Simulation summary

crystal  symmetry  case  theory  result  experiment
HfO2  Pbcn  compare: structure  DFT (LDA)  V0 (LDA) 11.82 Å³/atom; E_form calculated within the LDA -3.811 eV/atom  HfO2 (P21/c): volume 11.53 Å³/atom (diffraction); HfO2 (monoclinic, P21/c): formation enthalpy -1144 kJ/mol
ScTi2N3  P-3m1  double counting: following, bands: r2scan, kelvin: 600, wavelength: 633  r²SCAN+DMFT at 600 K with no U on the anions, paramagnetic, from the conductivity under 0.5 eV  DMFT plasma energy from the partial conductivity sum rule with a cutoff of 0.5 eV 5.41 eV  -
orthorhombic SnCdAg2Se4  Pmn21  -  Boltzmann equation in r²SCAN  fraction of the phonon thermal conductivity carried by interband tunneling at 300 K (r2SCAN BTE) 19.81 %; lattice thermal conductivity anisotropy ratio κ_max/κ_min at 300 K (BTE, r2SCAN) 1.49; 300 K lattice thermal conductivity (LTC) in the lowest-κ direction from r2SCAN Boltzmann transport calculations 0.46 W/(m K); r2SCAN BTE mode-averaged phonon linewidth normalized by frequency at 300 K 6.04 %; BTE-calculated mean phonon thermal conductivity κph at 300 K using the r²SCAN functional 0.59 W/(m K)  -
tetragonal Ti4HfN5  I4/mmm  -  DFT (r2SCAN)  rigidity modulus 190 GPa; elastic modulus (E) 465 GPa  Ti0.8Hf0.2N (alloy, Fm-3m): Young's modulus 447 GPa (film, Berkovich nanoindentation)
tetragonal Ni2BaGe2(103) surface  I4/mmm  spin-unpolarized  DFT (r2SCAN)  specific surface energy 0.75 J/m2  -
BaNdMgTaO6  P21  temperature: 600  Boltzmann equation in r²SCAN  r2SCAN direction-averaged lattice thermal conductivity κL at 600 K 2.07 W/(m K); 600 K lattice thermal conductivity (LTC) in the lowest-κ direction from r2SCAN Boltzmann transport calculations 1.98 W/(m K); lattice thermal conductivity anisotropy ratio κ_max/κ_min at 600 K (BTE, r2SCAN) 1.09; r2SCAN BTE mode-averaged phonon linewidth normalized by frequency at 600 K 6.53 %; fraction of the phonon thermal conductivity carried by interband tunneling at 600 K (r2SCAN BTE) 31.80 %  -
hexagonal Be3CoV3B2  P-62m  -  phonons alone in r²SCAN, at 300 K  electron mean free path λ at 300 K (r2SCAN) 3.5 nm  -
hexagonal MoFeN2  P63/mmc  -  Meep, on r²SCAN  contrast of the reticle's dense line/space pattern 97.6 %; best focus (BF) difference between two pitches on the photomask 5.8 nm  -